{"compound": "Sr3Ti2Tc2O11", "space_group": "Cmm2", "method": "r²SCAN+U", "net magnetic moment μ [Bohr magnetons per atom]": 0.00}
{"compound": "trigonal BaTa2O6", "space_group": "P-31m, No. 162", "method": "DFT (PBE)", "volume per atom [Å3/atom]": 16.0}
{"compound": "monoclinic Rb2FeI3Br", "space_group": "P2, No. 3", "method": "r²SCAN+U", "remark": "the magnetic order is undecided", "largest atomic magnetic moment [Bohr magnetons]": 3.60, "magnetisation μ_0M [T]": 0.13, "energy gain of the FM state over the most stable alternative spin configuration [meV per magnetic atom]": 0.0}
{"compound": "tetragonal KO2", "space_group": "I4/mmm", "method": "r2SCAN meta-GGA", "crystal density [g cm⁻³]": 2.39, "cohesive energy [eV atom⁻¹]": 3.11, "experimental value": "density 2.14 g/cm³ (tetragonal, 298 K)"}
{"compound": "monoclinic Mg2Cr5S7", "space_group": "Cm, No. 8", "method": "r2SCAN meta-GGA", "largest atomic magnetic moment [Bohr magnetons]": 3.45, "magnetisation μ_0M [T]": 0.00, "absolute value of the spin polarization at E_F [%]": 0.0, "energy gain of the FM state over the most stable alternative spin configuration [meV per magnetic atom]": -27}
{"compound": "tetragonal Ti2GeH", "space_group": "I4/mcm, No. 140", "method": "r2SCAN meta-GGA", "G [GPa]": 105, "Young's modulus E [GPa]": 255}
{"compound": "BaZnRuO5", "space_group": "P-1", "method": "r2SCAN meta-GGA", "crystal density [g cm⁻³]": 6.10, "cohesive energy [eV atom⁻¹]": 4.69, "DOS at E_F [per eV per atom]": 0.20}
{"compound": "Ca2LuVO6", "space_group": "P21/c", "method": "r2SCAN meta-GGA", "formation energy per atom [eV atom⁻¹]": -3.21}
{"compound": "monoclinic Cu3I2Cl", "space_group": "C2/m, No. 12", "method": "HSE06+D3", "volume per atom [Å3/atom]": 23.7}
{"compound": "monoclinic Mg2TaN3", "space_group": "C2/m, No. 12", "method": "r2SCAN meta-GGA", "crystal density [g cm⁻³]": 7.23, "formation energy with respect to competing phases [meV atom⁻¹]": -205, "cohesive energy [eV atom⁻¹]": 5.61}
{"compound": "hexagonal BaCdOS", "space_group": "P6_3mc, No. 186", "method": "r²SCAN+rVV10", "volume per atom [Å3/atom]": 23.5}
{"compound": "monoclinic PdSO4", "space_group": "C2/c, No. 15", "method": "r²SCAN+U", "net magnetic moment μ [Bohr magnetons per atom]": 0.00}
{"compound": "ZnFeCrO4", "space_group": "Imma", "method": "r²SCAN+U", "volume per atom [Å3/atom]": 10.5}
{"compound": "kesterite Cu2ZnGeTe4", "method": "HSEsol", "theoretical bandgap [eV]": 0.65}
{"compound": "tetragonal CsAlF4", "space_group": "P4/mmm, No. 123", "method": "r2SCAN meta-GGA", "crystal density [g cm⁻³]": 4.36, "formation energy with respect to competing phases [meV atom⁻¹]": 10, "cohesive energy [eV atom⁻¹]": 4.94}
{"compound": "tetragonal Ta2OsPtSn2", "space_group": "P-4m2, No. 115", "system": "treated as non-magnetic", "method": "r2SCAN meta-GGA", "theoretical minimum direct energy gap [eV]": 1.29}
{"compound": "tetragonal VSiP", "space_group": "P4/nmm, No. 129", "method": "r2SCAN meta-GGA", "formation energy per atom [eV atom⁻¹]": -0.53}
{"compound": "triclinic CaSiB2O6", "space_group": "P1, No. 1", "method": "HSE06 hybrid DFT", "formation energy per atom [eV atom⁻¹]": -2.78}
{"compound": "trigonal HfTeSe", "space_group": "P3m1, No. 156", "method": "r²SCAN+rVV10", "crystal density [g cm⁻³]": 7.59, "formation energy with respect to competing phases [meV atom⁻¹]": 8}
{"compound": "P4S5", "space_group": "P21/m", "system": "gap: HSE06, wavelength: 589, thickness: 500", "method": "r²SCAN+D4 with independent particles and HSE06's gap, where absorption reaches 1 per μm", "photon energy at which the absorption coefficient reaches 1 μm⁻¹ [eV]": 3.22}
{"compound": "monoclinic (C4H4N2)(C2I2)", "space_group": "C2/m, No. 12", "method": "r²SCAN+D4", "theoretical minimum direct energy gap [eV]": 2.77}
{"compound": "tetragonal Ta12Re4PdSe2", "space_group": "I4/mmm, No. 139", "method": "r2SCAN meta-GGA", "formation energy per atom [eV atom⁻¹]": -0.38}
{"compound": "rhombohedral BiGeTe3", "space_group": "R-3, No. 148", "method": "r²SCAN+rVV10", "formation energy per atom [eV atom⁻¹]": -0.19}
{"compound": "monoclinic Sr2ThHfO6", "space_group": "P2_1/c, No. 14", "method": "r2SCAN meta-GGA", "volume per atom [Å3/atom]": 15.3}
{"compound": "hexagonal ZrCl3", "space_group": "P6_3/m, No. 176", "method": "r²SCAN+D4", "volume per atom [Å3/atom]": 27.9, "experimental value": "ZrCl3 (C2/m): volume 40.84 Å³/atom (diffraction)"}
{"compound": "RbPaF6", "space_group": "Cmme", "method": "HSE06 hybrid DFT", "theoretical minimum direct energy gap [eV]": 6.38}
{"compound": "GdThAsO2", "space_group": "Cmce", "method": "r2SCAN meta-GGA", "volume per atom [Å3/atom]": 18.5}
{"compound": "orthorhombic Ni5Nb2O10", "space_group": "Cmmm, No. 65", "method": "r²SCAN+U", "largest altermagnetic band splitting [eV]": 0.06, "mean altermagnetic spin-splitting energy ⟨ΔE⟩ [eV]": 0.011, "energy of the lowest non-altermagnetic order relative to the lowest altermagnetic order [meV per magnetic atom]": 11.1}
{"compound": "cubic Mn2GeO4", "space_group": "Fd-3m, No. 227", "method": "r2SCAN meta-GGA", "largest atomic magnetic moment [Bohr magnetons]": 4.15, "magnetisation μ_0M [T]": 0.00, "energy gain of the FM state over the most stable alternative spin configuration [meV per magnetic atom]": -83}
{"compound": "Lu2MgS4", "space_group": "Pnma", "method": "HSE06 hybrid DFT", "formation energy per atom [eV atom⁻¹]": -2.04}
{"compound": "tetragonal CaY2Se4", "space_group": "I-42d, No. 122", "method": "DFT (PBE)", "formation energy per atom [eV atom⁻¹]": -1.90}
{"compound": "orthorhombic Cs2HfO3", "space_group": "Cmcm, No. 63", "method": "r²SCANh", "volume per atom [Å3/atom]": 21.4}